compound & space group & case & functional & result & experiment \\
\hline
ordered BTa0.5Nb0.5O4 & I-4m2, no. 119 & under uniaxial strain of +2% in the [110] direction & LDA & hole mass (harmonic mean over directions) 1.825 m_e; energy relative to the unstrained cell 2.624 meV/atom; uniaxial stress, positive in tension 5.309 GPa & - \\
VLiCs2O4 & Cmc21, no. 36 & +2% (001) biaxial strain & SevenNet-l3i5 (machine-learned potential) & volume 20.6 Å³/atom & unstrained VLiCs2O4 (Cmc21): volume 19.02 Å³/atom (diffraction) \\